Computed values

- Sb3AsSeS2 (space group Cm): r2SCAN+rVV10 formation energy from the elements -0.06 eV/atom
- Li2GaMnSe4 (space group P2/m), (010)-layered antiferromagnetic order: DFT-LDA (remark: doubtful: it includes the strain energy of another functional's geometry) energy referenced to the solution from a ferromagnetic initial guess 96.73 meV per Mn atom
- Nb3Ag4 (space group I4/mmm): r2SCAN meta-GGA formation energy from the elements 0.32 eV/atom
- Fe2Co3 (space group R-3m): DFT (PBEsol) atomic volume 11.0 A^3/atom
- La2ScGaO6 (space group C2/m): HSE06 hybrid DFT atomic volume 12.5 A^3/atom
- Cd2Hg3S2Te3 (space group Imm2), at 6 GPa: r2SCAN meta-GGA DOS within ~0.2 eV of E_F 0.317 states/eV per atom
- MnAl (space group Pm-3m), +1.5% uniaxial strain along [111], other dimensions held: PBEsol+DMFT calculated electronic band gap 0.00 eV
- Ge2SnSSe2 (space group P-3m1): r2SCAN meta-GGA atomic volume 22.9 A^3/atom
- ZrGaAl2 (space group I4/mmm): MS1 DOS within ~0.2 eV of E_F 0.304 states/eV per atom, average band velocity magnitude at E_F 6.895 10⁵ m/s
- Na2PtO3 (space group C2/m): MACE-MPA-0 (machine-learned potential) atomic volume 11.8 A^3/atom; vs measured: Na2PtO3 (C2/c): volume = 11.23 Å³/atom (diffraction)
- SrPbSe2 (space group P4/mmm): PET-OMat-S (machine-learned potential) Hill-averaged shear modulus G_H 25.11 GPa, Young's modulus (Voigt–Reuss–Hill average) 62.81 GPa, max. Γ phonon freq. (computed cell) 143.3 cm⁻¹, ν_H 0.251, aggregate compressional wave velocity V_P 3.509 km/s, polycrystalline shear wave velocity 2.023 km/s
- W2Ru5 (space group R-3m): PET-OMAD-S (machine-learned potential) formation energy from the elements 0.15 eV/atom
- Ti2Al3Ru3 (space group R-3m): r2SCAN meta-GGA mass density 6.781 g cm⁻³, mean NN distance 2.601 angstrom, unit-cell edge length a 5.552 angstrom, c 26.42 angstrom, Ru-site bond length averaged over the 12 nearest neighbours 2.717 angstrom
- Na6PO5Br (space group F-43m): SG4 min. optical phonon freq. at Γ (imag. as negative) -29.60 cm⁻¹
- NaCuSe (space group P63/mmc): HSE06 hybrid DFT calculated minimum direct energy gap 1.151 eV, m_h* (harmonic average over directions) 0.255 m_e
- magnesium zirconate (space group R-3): rMS-RPBEl (remark: doubtful: it includes the strain energy of another functional's geometry) formation energy from the elements -2.98 eV/atom